First-principles data

At the DFT (r2SCAN) level, the (0001) surface plane of rhombohedral CoCaSi2 [R-3m, rhombohedral] shows an adsorption energy of the undissociated NH3 molecule with the r²SCAN meta-GGA of -0.78 eV. According to hybrid DFT (HSE06), BaPd3O4 [Pm-3n] has a computed band-gap energy of 0.27 eV. According to hybrid DFT (HSE06), AcVO4 [I41/a] has a computed band-gap energy of 4.88 eV. According to r2SCAN+rVV10, tetragonal CuLi2SbS4 [I-42m, tetragonal] has an E_f of -0.75 eV per atom. According to DFT (r2SCAN), tetragonal Pt7RuNi8 [P4/mmm, tetragonal] has a maximum atomic magnetic moment μ_max of 1.68 μ_B, a saturation magnetization of 0.64 T, a modulus of the electron spin polarization P(EF) of 60 % and an energy by which FM order is favored over the best competing order of 28 meV per magnetic atom. According to DFT (r2SCAN), Pb4PtIr3O14 [Pmna] has a calculated density of 11.11 g/cm3, a decomposition energy (negative if stable) of -4 meV/atom, an E_coh of 4.61 eV per atom and a density of states at the Fermi energy of 0.31 per eV per atom. At the DFT (r2SCAN) level, the (01-13) surface plane of trigonal ThY2O4ClF [P-3m1, trigonal] shows a γ_surf of 0.67 J/m². According to r2SCAN+U, monoclinic Fe4Mn3Zn4O16 [Cm, monoclinic] has an elastic shear modulus of 66 GPa and an E-modulus of 176 GPa. At the DFT (r2SCAN) level, the (001) surface plane of tetragonal caesium uranate [I4/mmm, tetragonal] shows an ionization potential of 3.34 eV. According to r2SCAN+rVV10, the (01-13) surface plane of trigonal AcO [P-3m1, trigonal] has a γ_surf of 0.82 J/m². At the hybrid DFT (HSE06) level, tetragonal Ru2O5 [P42/mnm, tetragonal] shows a computed band-gap energy of 1.30 eV. At the DFT (r2SCAN) level, hexagonal SnTa2C [P63/mmc, hexagonal] shows an elastic shear modulus of 85 GPa and an E-modulus of 222 GPa. According to DFT (r2SCAN), the (0001) surface plane of trigonal GaInHf3B3 [P321, trigonal] has an adsorption energy of the undissociated H2O molecule with the r²SCAN meta-GGA of -0.26 eV. At the r2SCAN+rVV10 level, Fr2Au [P-3m1] shows a calculated density of 5.58 g/cm3, a decomposition energy (negative if stable) of 65 meV/atom and a density of states at the Fermi energy of 0.91 per eV per atom. At the DFT (r2SCAN) level, the (0001) surface plane of rhombohedral Al3GaO6 [R3, rhombohedral] shows a γ_surf of 1.57 J/m². At the DFT (r2SCAN) level, orthorhombic RuNiLa [Imma, orthorhombic] shows a bulk modulus of 128 GPa. According to r2SCAN+rVV10, the (113) surface plane of CuAu-ordered copper thiogallate [P-4m2, tetragonal] has a γ_surf of 0.77 J/m². According to DFT (r2SCAN), tetragonal In3Pd [I-4, tetragonal] has a bulk modulus of 74 GPa. According to r2SCAN+rVV10, Nb6Hg2Ga2C3 [P-3m1] has a Wulff-averaged surface energy of 1.55 J/m², a percentage of total facet area from the dominant form in the equilibrium morphology of 49 %, a flatness of the equilibrium crystal shape of 1.9, an elongation of the equilibrium crystal shape of 1, an equilibrium morphology sphericity of 0.81 and an E_form (5 nm NP) of -0.299 eV per atom. According to DFT (r2SCAN), a H interstitial in hexagonal Fe3LaSi2 [P63/mmc, hexagonal] has a binding energy for single-H insertion of 0.38 eV, an effective volume of one added hydrogen atom of 1.4 Å3, a net cell magnetic moment change ΔM for one added H atom of 0.24 μ_B and a net moment loss −ΔM on addition of one H atom of -0.24 μ_B. According to DFT (r2SCAN), monoclinic BeZnSe2 [Pm, monoclinic] has an E_f of -0.86 eV per atom. At the DFT (r2SCAN) level, monoclinic silver nickel oxide [P21/m, monoclinic] shows an atomic volume of 11.6 A^3/atom. As measured, AgNiO2 (R-3m) has a volume of 11.45 Å³/atom (diffraction). According to DFT (r2SCAN), the (100) surface plane of orthorhombic Bi2NiLa5 [Pnma, orthorhombic] has a γ_surf of 0.80 J/m². At the r2SCAN+rVV10 level, monoclinic Na2InTiP3O12 [Cc, monoclinic] shows a calculated density of 3.42 g/cm3, a decomposition energy (negative if stable) of 40 meV/atom and an E_coh of 5.43 eV per atom. At the DFT (r2SCAN) level, the (102) surface plane of tetragonal Al3InP4 [I-42m, tetragonal] shows an ionization potential of 5.88 eV. According to DFT (r2SCAN), orthorhombic Os3WY2Si4 [C222, orthorhombic] has an elastic shear modulus of 78 GPa and an E-modulus of 203 GPa. According to hybrid DFT (HSE06), triclinic La24V7O48B [P1, triclinic] (remark: the magnetic order is undecided) has a magnetic moment of 0.17 μB per atom. According to HSEsol, monoclinic AlMgGeN3 [P21, monoclinic] has a computed smallest direct band-gap energy Eg,dir of 4.62 eV, a computed band gap including spin-orbit coupling of 4.62 eV, a calculated density of 4.15 g/cm3 and a decomposition energy (negative if stable) of 12 meV/atom. According to DFT (r2SCAN), the (11-1) surface plane of monoclinic ferric antimonate [P2/c, monoclinic] has a γ_surf of 1.12 J/m². According to r2SCAN+rVV10, the (001) surface plane of tetragonal IrGd5Te4 [I4/m, tetragonal] has a vacuum work function of 3.10 eV. At the r2SCAN+rVV10 level, triclinic Sn8AlPt12Sb3Te12 [P1, triclinic] shows an elastic shear modulus of 57 GPa and an E-modulus of 146 GPa. According to DFT (r2SCAN), Zr2O2N [P-3m1] has a Wulff-averaged surface energy of 0.59 J/m², a percentage of total facet area from the dominant form in the equilibrium morphology of 54 %, a flatness of the equilibrium crystal shape of 2.63, an elongation of the equilibrium crystal shape of 1, an equilibrium morphology sphericity of 0.73 and an E_form (5 nm NP) of -2.723 eV per atom.